Simulation summary

Nb₂VAuN in P4/mmm, tetragonal by r2SCAN -> Bader partial charge averaged over Nb sites 1.27 e, Bader partial charge averaged over V sites 1.07 e, Bader partial charge averaged over Au sites -1.73 e, Bader partial charge averaged over N sites -1.89 e
Rh₄Pt₃Sn in C2/m, monoclinic by r2SCAN -> occupation n_5p per Sn atom 2.6, E_F-referenced center of mass of the occupied Sn 5p partial DOS -4.65 eV
Li₃Ba₂US₆ in C2/m, monoclinic by r2SCAN+rVV10 -> volume per atom 24 Å^3/atom
Rb₂Mg₃HgF₁₂ in R3̄m, rhombohedral by r2SCAN -> E_f -2.9 eV atom⁻¹
Mn₅Se₈ in P3̄m1, trigonal by r2SCAN -> average QTAIM atomic volume of Mn 10.9 Å3, average QTAIM atomic volume of Se 28.4 Å3
Pt₂InBi₂ in P2₁/m, monoclinic by r2SCAN -> abs. cross section per particle volume (small sphere in water, 400–700 nm) 17 μm²/μm³, abs. cross section per particle volume (small sphere in water, 700–1350 nm) 4.5 μm²/μm³
RhIrSe6 in P-1 by r2SCAN -> density of states at the Fermi energy 0.015 per eV per atom
Y₂AgGe₃ in Fmmm, orthorhombic by r2SCAN -> unscreened free-electron (Drude) plasma energy 2.84 eV, lowest unscreened intraband plasma energy over electric-field directions 2.61 eV, lowest plasmon excitation energy 15.15 eV, solar absorptance of an opaque sample 46 %, T_lum (film thickness 10 nm) 20 %, width of the hyperbolic region 0.00 eV
Sc₆AuSb₂ in P6̄2m, hexagonal by r2SCAN -> Sc-3d N(E_F) per eV per Sc atom 0.81, Au-5d N(E_F) per eV per Au atom 0.072, Sb-5s N(E_F) per eV per Sb atom 0.007, Sb-5p N(E_F) per eV per Sb atom 0.054
LaB₃O₆ in C2/c, monoclinic by r2SCAN shifted to the HSE06 gap -> direct absorption onset at α = 1 μm⁻¹ 7.43 eV, calculated absorption onset relative to the band gap 0.03 eV, direct absorption onset at α = 10 μm⁻¹ 7.62 eV, α_dir(589 nm) 0.00 per μm, ideal PCE at 0.5 μm absorber thickness (direct transitions only) 0.0 %
ScRuCuIn in Pmmm, orthorhombic by r2SCAN -> plasma frequency 5.19 eV, root-mean-square Fermi velocity 5.78 ×10⁵ m/s, electrical resistivity times electron MFP 11.2 ×10⁻¹⁶ Ω m², ω_p,min 4.57 eV, maximum plasma frequency 5.54 eV, ρ_0λ along the best axis 10.3 ×10⁻¹⁶ Ω m²
AgInSiS₄ in I4̄, tetragonal by r2SCAN -> Bader partial charge averaged over Ag sites 0.46 e, Bader partial charge averaged over In sites 1.37 e, Bader partial charge averaged over Si sites 2.69 e, Bader partial charge averaged over S sites -1.13 e
AlTiNbO₆ in P4₂nm, tetragonal by r2SCAN + SOC -> spin splitting of the valence band 0.00 meV, CB spin splitting 0.00 meV
CaAgAuGa₂ in Imm2, orthorhombic by r2SCAN -> ε″ (interband, 3 eV) 8.0, ε″ (interband, 5 eV) 5.8
InGa₇N₈ in Cm, monoclinic by r2SCAN -> occupation n_5s per In atom 0.7, occupied In 5s band centre relative to the VBM -5.96 eV, occupation n_5p per In atom 1.0, occupied In 5p band centre relative to the VBM -3.10 eV, occupation n_4s per Ga atom 0.8, occupied Ga 4s band centre relative to the VBM -7.24 eV
FeC₆O₃SCl₂ in P1̄, triclinic by r2SCAN+rVV10 -> formation energy relative to the convex hull 342 meV per atom, cohesive energy 5.45 eV atom⁻¹, density 2.15 g/cc
ScAuGa in P6̄m2, hexagonal by r2SCAN -> ε″ (interband, 3 eV) 14, ε″ (interband, 5 eV) 10
CaMgGa₆ in Pmm2, orthorhombic by r2SCAN -> average QTAIM atomic volume of Ca 14.2 Å3, average QTAIM atomic volume of Mg 8.9 Å3, average QTAIM atomic volume of Ga 22.5 Å3
Sc₅Ni₄Ge₄Si₂ in Immm, orthorhombic by r2SCAN -> occupation n_4p per Ge atom 3.2, E_F-referenced center of mass of the occupied Ge 4p partial DOS -3.39 eV, occupation n_3p per Si atom 3.2, E_F-referenced center of mass of the occupied Si 3p partial DOS -3.32 eV
YbMn₂Sb₂ in P3̄m1, trigonal by r2SCAN+rVV10 -> V_zz at the Mn nucleus -1.23 ×10²¹ V/m², EFG asymmetry parameter η at the Mn site 0.00, modulus of the manganese nuclear quadrupole coupling e²Qq/h 9.78 MHz, highest zero-field quadrupole resonance frequency of the Mn nuclei 2.93 MHz, V_zz at the Sb nucleus -0.36 ×10²¹ V/m², EFG asymmetry parameter η at the Sb site 0.00
VCr₂Ir₃ in Cmmm, orthorhombic by r2SCAN -> absolute local spin moment on Cr including SOC 2.53 Bohr magnetons
La₂MgZn₄In₃ in P4̄m2, tetragonal by r2SCAN -> Re(ε) at 633 nm -0.69, imaginary part of the relative permittivity at 633 nm 22
Nb₆PtSb in Pm3̄, cubic by r2SCAN -> occupation n_4d per Nb atom 4.3, E_F-referenced center of mass of the occupied Nb 4d partial DOS -2.16 eV, occupation n_5d per Pt atom 8.7, E_F-referenced center of mass of the occupied Pt 5d partial DOS -4.13 eV, occupation n_5s per Sb atom 1.3, E_F-referenced center of mass of the occupied Sb 5s partial DOS -10.96 eV
AgCrZrSe₄ in Imma, orthorhombic by r2SCAN -> Pugh ratio (K/G) 3.31, speed of longitudinal sound waves 4.09 km s⁻¹, v_t 1.90 km s⁻¹, Debye sound velocity v_D 2.14 km s⁻¹, Debye temperature 221 K, κ_L,min 0.53 W m-1 K-1
MgV2Rh3Sb3 in Cc by r2SCAN -> volume per atom 19 Å^3/atom
Y₂HfInN in P4/mmm, tetragonal by r2SCAN -> average interband ε₂ between 800 and 2500 nm 12
Mg₄Rh₃Au in R3̄m, rhombohedral by r2SCAN -> lightness in the CIE L*a*b* color space 83, a* value -2, yellowness (b*) 7, C* 8
K₂LiSbBr₆ in R3̄, rhombohedral by r2SCAN+rVV10 -> effective hole mass parallel to the ab plane 2.2 m₀, m*_h,∥c 1.6 m₀
Mn₄Co₈Al₃Ge in R3̄m, rhombohedral by r2SCAN + SOC -> MAE/V -0.047 MJ/m³, anisotropy energy E_ani -0.0044 meV per magnetic atom, spin-only magnetisation 1.11 T
Hg(IO₃)₂ in P2₁, monoclinic by r2SCAN+rVV10 -> volume per atom 15 Å^3/atom [experimental value: volume 15.78 Å³/atom (diffraction)]
Sc₂HfS₅ in Cmcm, orthorhombic by r2SCAN -> electron band mass 0.96 m₀
Hf₃GeN₂ in P6₃/mmc, hexagonal by r2SCAN -> N(E_F) with SOC 0.28 per eV per atom